DFT results

* rock-salt SrO (Fm-3m), +3% biaxial strain in the (110) plane: rigid-ion Morse (force field) mean atomic volume 18 Å³ per atom; vs experiment: unstrained SrO (Fm-3m): volume = 17.18 Å³/atom (diffraction)